Simulation summary

## Sc3InN4 (Pm-3m)
LAK results
calculated energy gap: 1.08 eV

## GaAl4As3Sb2 (R3m), (11-20) surface, 8.4 Å film
LDA results
remark: doubtful: it includes the strain energy of another functional's geometry
γ_surf: 0.75 J/m^2

## cobalt (Fm-3m, no. 225), (001)-oriented surface, 8.7 Å slab
PBEsol results
DOS within ~0.2 eV of E_F: 1.173 states/eV per atom
near-E_F spin polarization: -74.04 %
largest local magnetic moment (spin contribution): 1.845 μ_B

## ordered Mg0.75Zn0.25O (C2/m, no. 12), (010)-oriented surface, 4.5 Å slab
rigid-ion Morse (force field) results
γ_surf: 2.03 J/m^2

## BeZnO2 (I-42d, no. 122), (110)-oriented surface, 7.5 Å slab
PBEsol results
γ_surf: 1.25 J/m^2

## ordered VCl1.5Br1.5, 2D form
HSE03 results
largest local magnetic moment (spin contribution): 1.768 μ_B

## zincblende cadmium(II) sulfide, (110)-oriented surface, 6.2 Å slab
r²SCAN results
E_vac − E_VBM: 6.10 eV
experiment: CdS (phase not stated): ionisation energy 6.7 eV (single crystal, (110) face, 1x1 surface)

## Al5P4As (R3m), neutral Al vacancy (site 3 of 5), 30-atom cell, from the pure elements
PBE results
ΔE_f: 4.80 eV

## hcp platinum
r²SCAN results
remark: doubtful
DOS within ~0.4 eV of E_F: 1.489 states/eV per atom

## Ge3BrI5 (P3m1, no. 156), indium incorporated on the germanium sublattice (In_Ge) (site 2 of 3), dopant: In, 8.33%
r2SCAN+rVV10 results
remark: doubtful: the moment doesn't fit the electron count, so bands are partly filled on this k-mesh
calculated largest E_g near the Fermi energy: 0.652 eV
calculated ε(lowest unoccupied) − ε(highest occupied): 0.000 eV

## TiPtSi2 (Pmn21, no. 31)
PBEsol results
atomic volume: 14.2 Å^3/atom

## PdNi2 (P-3m1, no. 164), (10-10)-oriented surface, 4.6 Å slab
PBE results
DOS within ~0.2 eV of E_F: 1.787 states/eV per atom
near-E_F spin polarization: -80.70 %
largest local magnetic moment (spin contribution): 0.877 μ_B

## TiSiN2O (Cc)
PBE results
calculated largest E_g near the Fermi energy: 2.426 eV
calculated ε(lowest unoccupied) − ε(highest occupied): 2.426 eV

## ordered Sn0.5Si0.5O2 (Pmn21, no. 31)
HSE06 results
calculated energy gap: 3.47 eV

## titanium mononitride
PBE results
atomic volume: 9.6 Å^3/atom
experiment: volume 9.51 Å³/atom (diffraction)

## LaGa2 (P6/mmm, no. 191), neutral nitrogen interstitial (N_i), Ga-rich environment, 24 atoms per supercell
r2SCAN+D4 results
remark: doubtful: it includes the strain energy of another functional's geometry
ΔE_f: -0.96 eV

## ordered AlAs0.8Sb0.2 (I-4m2, no. 119), (100)-oriented surface, 6.1 Å slab
PBEsol results
average nearest-neighbor distance ⟨d_NN⟩: 2.477 angstrom
slab thickness between the outermost nuclei: 4.891 angstrom
minimum interatomic distance: 2.449 angstrom

## Mg2Ge3O8, (100) slab, ca. 10 Å thick, in the ordered crystal's own setting, outermost Mg sites occupied by Zn
PBE+D3(BJ) results
E_vac − E_CBM: 3.64 eV

## hexagonal zinc metatitanate, (0001)-oriented surface, 9.4 Å slab
PBE results
average nearest-neighbor distance ⟨d_NN⟩: 1.901 angstrom
slab thickness between the outermost nuclei: 7.423 angstrom
minimum interatomic distance: 1.863 angstrom

## cubic diamond (carbon), (110)-oriented surface, 10.1-Å-thick slab passivated with hydrogen
HSE06@PBE results
calculated minimum direct band gap: 2.833 eV
experiment: bulk C (diamond, Fd-3m): smallest direct gap 7.35 eV

## hafnium monocarbide (I4/mmm, no. 139), sulfur incorporated on the carbon sublattice (S_C), 1-in-16 doping, with +0.5% equibiaxial strain parallel to (001)
LDA results
remark: doubtful: it includes the strain energy of another functional's geometry
ΔE_sub: -1.34 eV

## CoNiSi4 (P4/mmm), In substituting for Si, under -1% of biaxial strain in the (001) plane, 1 in 16
optB88-vdW results
remark: doubtful: it includes the strain energy of another functional's geometry
ΔE_sub: 1.86 eV

## γ-TiCu (P4/nmm, no. 129), (001)-oriented surface, 17.5 Å slab
rev-vdW-DF2 results
remark: doubtful: it includes the strain energy of another functional's geometry
γ_surf: 2.80 J/m^2

## Mg2Ag (I4/mmm, no. 139), (001)-oriented surface, 10.1 Å slab
SevenNet-0 (machine-learned potential) results
γ_surf: 0.47 J/m^2

## CaMgTe2 (P3m1), (11-20) surface, 4.7 Å film
PBEsol results
E_vac − E_CBM: 2.98 eV

## ordered AlAs0.5Sb0.5 (Pmn21, no. 31)
PBE+D4 results
harmonic mean of the directional hole effective masses: 0.336 m_e

## SrIn2P2 (P63/mmc, no. 194), lanthanum incorporated on the strontium sublattice (La_Sr), 1/6 substitution
WC results
remark: doubtful: it includes the strain energy of another functional's geometry
ΔE_sub: 0.33 eV

## GaAlNAs (P3m1, no. 156), neutral vacancy on the gallium sublattice (V_Ga) (4-fold site), supercell of 32 atoms
LDA results
DOS within ~0.4 eV of E_F: 0.142 states/eV per atom

## ordered Sn0.5Ge0.5O2 (P21212, no. 18)
SevenNet-l3i5 (machine-learned potential) results
atomic volume: 11.0 Å^3/atom

## GeCSi10 (Cm, no. 8)
PET-OMat-S (machine-learned potential) results
formation enthalpy: 0.15 eV per atom

## CSi2 (P3m1, no. 156), (11-20)-oriented surface, 8.0 Å slab
PET-OMat-S (machine-learned potential) results
γ_surf: 1.25 J/m^2

## ordered W0.5Mo0.5Ru3 (P-6m2, no. 187), silver incorporated on the ruthenium sublattice (Ag_Ru) (site 1 of 2), dopant: Ag, 8.33%
LAK results
DOS within ~0.4 eV of E_F: 0.767 states/eV per atom